Calculated properties

At the AM05 level, ZrNb₃Si₂C₆ [P3m1, #156] shows an enthalpy of formation of 0.04 eV/atom.

At the DFT (r2SCAN) level, Te on the P site (Te_P) (site 1 of 2) in Al₃AsP₂ [P3m1, #156] (1 of 18 replaced) (remark: doubtful) shows a net spin magnetic moment per cell of 0.244 μ_B and a maximum local spin moment of 0.004 μ_B.

According to rev-vdW-DF2, TiS2 [P63/mmc] has a cell volume per atom of 19.0 Å³ per atom. Experiment gives TiS2 (C2/m) a volume of 39.12 Å³/atom (diffraction).

According to DFT (r2SCAN), a (101̄0)-oriented surface of ZrN (zirconium(III) nitride) [P6₃/mmc, #194] (8.3 Å thick film) has a surface energy per unit area of 2.19 J m-2.

At the SevenNet-0 (machine-learned potential) level, BaCaLiMgZn₂ [Pm, #6] shows an incompressibility of 24 GPa.

At the DFT (PBE) level, a (010)-oriented surface of Ta₆CN₅ [Amm2, #38] (13.7 Å thick film) shows an average distance from each atom to its closest neighbor of 2.054 Å, a film thickness (nucleus to nucleus) of 13.02 Å and a closest atom–atom distance of 1.945 Å.

According to DFT (LDA), a (112̄0)-oriented surface of LiNbO3-type lithium metatantalate (7.7 Å thick film) (remark: doubtful: it includes the strain energy of another functional's geometry) has a surface energy per unit area of 1.75 J m-2.

At the DFT (PBE) level, Al₄P₂AsSb [Pmm2, #25] shows a direction-averaged hole mass m_h (harmonic mean) of 0.374 mₑ, a modulus of rigidity (Hill average) of 39.62 GPa, a VRH-averaged elastic modulus E of 99.63 GPa, a frequency of the highest optical mode at Γ in the computed cell of 387.6 1/cm, an isotropic Poisson ratio (VRH) of 0.257 and a calculated Vickers hardness (empirical relation) of 5.982 GPa.

According to PBE+D3, the (010) surface of Li2GaAlO4 [C2/m] (7.1 Å film) has a conduction band minimum below the vacuum level of 3.09 eV.

At the WC level, a (101̄0)-oriented surface of hexagonal close-packed metallic silver (12.3 Å thick film) (remark: doubtful: it includes the strain energy of another functional's geometry) shows a surface energy per unit area of 1.02 J m-2. In experiments on Ag (Fm-3m), the mean surface energy is 1.12 J/m² (polycrystal).

At the DFT (PBEsol) level, a (110)-oriented surface of CrTaO₄ (chromium(III) tantalate) [I4₁md, #109] (7.0 Å thick film) shows a maximum local spin moment of 2.271 μ_B.

At the DFT (PBEsol) level, Y₃HoN₄ [Pm3̄m, #221] shows a calculated band gap of 0.00 eV.

At the DFT (PBEsol) level, the (11-20) surface of SiGe [P-3m1] (7.9 Å film, hydrogen-capped) shows a conduction band minimum below the vacuum level of 3.38 eV.

At the PBE+D3 level, Se on the As site (Se_As) in K₂GeAs₂ [Ibam, #72] (x_Se = 12.5%) shows a net spin magnetic moment per cell of 0.906 μ_B and a maximum local spin moment of 0.182 μ_B.

At the DFT (PBEsol) level, the (110) surface of RuRhAl2 [P4/mmm] (4.2 Å film) shows a DOS near E_F (about ±0.2 eV) of 1.015 states/eV per atom.

At the DFT (LDA) level, orthorhombic TiNiSi [Pnma, #62] shows a cell volume per atom of 12.4 Å³ per atom. In experiments on TiNiSi (Pnma), the volume is 13.19 Å³/atom (diffraction).